{"formula": "D03 Fe3Ga", "sg": "Fm-3m", "xc": "AM05", "net spin moment [μ_B/atom]": 1.48}
{"formula": "Ba2YInSe5", "sg": "Cmc21", "xc": "HSEsol", "calculated electronic band gap [eV]": 2.02, "expt.": "band gap 2.31 eV (powder, diffuse reflectance)"}
{"formula": "InF3", "sg": "R-3c", "xc": "r2SCAN", "mean atomic volume [Å3/atom]": 14.8, "expt.": "volume 15.19 Å³/atom (diffraction)"}
{"formula": "CrB-type ScSi", "sg": "Cmcm", "xc": "MS2", "cell length a [Å]": 4.002, "cell length b [Å]": 9.864, "cell parameter along the c axis [Å]": 3.643, "expt.": "a = 3.988, b = 9.882, c = 3.659 Å (powder, experimental cell quoted from ICSD 42946, on the paper's own axes)"}
{"formula": "YCl3", "sg": "C2/m", "xc": "r2SCAN0", "cell length a [Å]": 6.932, "cell length b [Å]": 11.967, "cell parameter along the c axis [Å]": 6.589, "interaxial angle β [deg]": 109.86, "expt.": "a = 6.92, b = 11.94, c = 6.44 Å (diffraction, on the paper's own axes)"}
{"formula": "rock-salt NaF", "sg": "Fm-3m", "xc": "revPBE+D3", "compression modulus [GPa]": 46, "expt.": "bulk modulus 46.4 GPa (300 K, Birch equation fit, diamond anvil X-ray diffraction)"}
{"formula": "sinoite (Si2ON2)", "xc": "r2SCAN, Reuss's bound at 300 K", "compression modulus [GPa]": 141}
{"formula": "LaB4", "sg": "P4/mbm", "xc": "optB88-vdW", "cell length a [Å]": 7.317, "cell parameter along the c axis [Å]": 4.189, "expt.": "a = 7.3, c = 4.17 Å (ThB4 type)"}
{"formula": "zircon-type ScPO4", "sg": "I41/amd", "xc": "rev-vdW-DF2", "remark": "without LO-TO splitting", "maximum zone-center phonon frequency (no LO-TO splitting) [cm^-1]": 1046}
{"formula": "delafossite CuGaO2", "sg": "R-3m", "xc": "PBE", "cell length a [Å]": 3.017, "cell parameter along the c axis [Å]": 17.310, "expt.": "a = 3.028, c = 17.112 Å (diffraction)"}
{"formula": "brannerite-type MgV2O6", "sg": "C2/m", "xc": "HSE06+D3", "calculated electronic band gap [eV]": 4.31}
{"formula": "RbFeMo2O8", "sg": "P-3m1", "xc": "rev-vdW-DF2", "μ_spin(Fe) [μB]": 3.76, "expt.": "RbFeMo2O8 (P-3): ordered moment 3.9 μB (for Fe, 2 K, neutron diffraction)"}
{"formula": "Sc2Al", "sg": "P63/mmc", "xc": "BLYP", "net spin moment [μ_B/atom]": 0.00}
{"formula": "cubic BaF2", "xc": "r2SCAN0", "G_iso [GPa]": 26.8, "isotropic modulus of elasticity E [GPa]": 70.4, "ν_iso": 0.313, "elastic constant C11 [GPa]": 97.1, "elastic constant C12 [GPa]": 45.8, "elastic constant C13 [GPa]": 45.8, "expt.": "shear modulus 25.2 GPa (295 K, Hill average of single-crystal elastic constants), Young's modulus 65 GPa, Poisson's ratio 0.309 (298 K, Hill average of single-crystal elastic constants), C11 89.5 GPa (cubic, single crystal, 298 K, adiabatic), C12 41.57 GPa (single crystal, 298 K)"}
{"formula": "cubic EuF2", "xc": "vdW-DF3-opt2", "compression modulus [GPa]": 74, "expt.": "bulk modulus 64.4 GPa (fluorite, 300 K, adiabatic, ultrasonic pulse)"}
{"formula": "Cs2AgF4", "sg": "Cmce", "xc": "r2SCAN", "μ_spin(Ag) [μB]": 0.56}
{"formula": "parascandolaite (KMgF3)", "xc": "vdW-DF3-opt2", "formation enthalpy [eV atom⁻¹]": -3.47}
{"formula": "cubic elpasolite Cs2KMnF6", "xc": "HSE06", "G_iso [GPa]": 16.9, "isotropic modulus of elasticity E [GPa]": 43.5, "ν_iso": 0.286}
{"formula": "BaMgF4", "sg": "Cmc21", "xc": "LDA", "formation enthalpy [eV atom⁻¹]": -3.96}
{"formula": "SrAuSi3", "sg": "I4mm", "xc": "PBEsol", "cell length a [Å]": 4.391, "cell parameter along the c axis [Å]": 9.861, "expt.": "a = 4.409, c = 9.947 Å"}
{"formula": "FeSb2O4", "sg": "P42/mbc", "xc": "HSE06", "formation enthalpy [eV atom⁻¹]": -1.38}
{"formula": "scheelite-type BaWO4", "xc": "HSE06+D3", "mean atomic volume [Å3/atom]": 16.4}
{"formula": "spinel CdCr2Se4", "sg": "Fd-3m", "xc": "HSE06+D3", "remark": "D3 may have made this false", "high-frequency dielectric constant ε∞": 8.72, "expt.": "electronic permittivity 11 (spinel, 295 K)"}
{"formula": "ZnO", "xc": "r2SCANh", "Debye temperature θD [K]": 409, "expt.": "Debye temperature 416 K (wurtzite, calorimetric, low-temperature limit)"}